Computed values

V_Zn^0 in defect chalcopyrite zinc gallium sulfide (35-atom host supercell, chemical potentials taken from the elemental phases) was studied in GGA-PBEsol, where its energy of formation equals 4.05 eV.
Within PET-OMAD-S (machine-learned potential), the (11-20) face of Li3InGa (R3m, no. 160) (thickness t = 6.8 Å) is found to have a γ_surf of 0.67 J/m2.
Within GGA-PBEsol, the (110) face of fluorite-type platinum dialuminide (Fm-3m, no. 225) (thickness t = 6.3 Å) is found to have a workfunction of 4.61 eV.
PtPdSi2 (Pmn21, no. 31) was studied in GGA-PBEsol, where its heat of formation equals -0.69 eV/atom.
The (110) face of B2 ruthenium monoaluminide (Pm-3m, no. 221) (thickness t = 4.2 Å) was studied in r²SCAN (remark: doubtful), where its DOS within ~0.2 eV of E_F equals 1.362 states/eV per atom.
BaScO2I (Cmcm, no. 63) was studied in GGA-PBEsol, where its a-axis length equals 6.043 Å, its length of lattice vector b equals 13.73 Å and its c-axis length equals 5.654 Å.
Within GGA-PBE, the (010) face of Lu2In3N5 (Immm, no. 71) (thickness t = 9.5 Å) is found to have a valence band maximum below the vacuum level of 4.07 eV.
As measured, the (111) surface of Fe (Im-3m) has a work function of 4.81 eV ((111) face). The (111) face of α-elemental iron (thickness t = 5.7 Å) was studied in GGA-PBE, where its workfunction equals 3.95 eV.
GaAlSbAs (Pm) was studied in PET-OMAD-S (machine-learned potential), where its atomic volume equals 25.7 Å3/atom.
P substituting for S in PbSnSSe (Pmm2) (12.5% P) was studied in GGA-PBEsol, where its a-axis length equals 4.165 Å, its length of lattice vector b equals 5.906 Å, its c-axis length equals 4.284 Å, its average distance from the dopant site to its 6 nearest neighbors equals 2.883 Å and its change in average atomic volume equals -0.723 %.
Within r²SCAN, Li9BiSb2 (Immm, no. 71) is found to have a theoretical electronic band gap of 0.96 eV.
Within GGA-PBEsol, ordered Si0.25Ge0.75O2 (C2, no. 5) is found to have an atomic volume of 14.7 Å3/atom.
Within HSE03, the (11-20) surface of InB3P2Sb2 (R3m) (7.4 Å film) is found to have a valence band maximum below the vacuum level of 5.23 eV.
The (010) face of ordered ThSi0.5Ge0.5 (Pmc21, no. 26) (thickness t = 11.7 Å) was studied in GGA-PBEsol, where its workfunction equals 3.45 eV.
Experimentally, Zr (α (hcp), P63/mmc) has a mean surface energy of 1.9 J/m². Within r²SCAN, the (0001) face of ω-zirconium (thickness t = 14.5 Å) is found to have a γ_surf of 2.19 J/m2.
Within PET-OMat-S (machine-learned potential), Ni_i^0 in Cs2Ni3Se4 (Fmmm, no. 69) (36-atom host supercell, chemical potentials taken from the elemental phases) is found to have an energy of formation of 1.66 eV.
ordered Mg0.5Zn0.5O (R-3m, no. 166) was studied in GGA-PBE, where its atomic volume equals 9.9 Å3/atom.
The (11-20) face of HgPbSTe (R3m, no. 160) (thickness t = 7.2 Å) was studied in GGA-PBEsol, where its γ_surf equals 0.21 J/m2.
The (010) face of NbTiO4 (Cmmm, no. 65) (thickness t = 13.6 Å) was studied in r²SCAN, where its workfunction equals 4.28 eV.
Within SevenNet-0 (machine-learned potential), V_N^0 in zincblende gallium mononitride (supercell of 32 atoms, under nitrogen-rich conditions) is found to have an energy of formation of 4.29 eV.
Ga4Al2P3SbAs2 (Cm, no. 8) was studied in SCAN (remark: doubtful: it includes the strain energy of another functional's geometry), where its heat of formation equals -0.42 eV/atom.
Fe4Ni3 (C2/m, no. 12) was studied in MACE-MPA-0 (machine-learned potential), where its atomic volume equals 11.6 Å3/atom.
Experimentally, Cs3Sb2I9 (P-3m1) has a volume of 46.04 Å³/atom (diffraction). Within PET-OMat-S (machine-learned potential), 2D layered caesium antimony iodide is found to have an atomic volume of 49.6 Å3/atom.
Experimentally, Al2O3 (phase not stated) has a mean surface energy of 0.905 J/m² (polycrystal). The (100) face of theta-aluminum(III) oxide (thickness t = 5.8 Å) was studied in GGA-PBE, where its γ_surf equals 0.56 J/m2.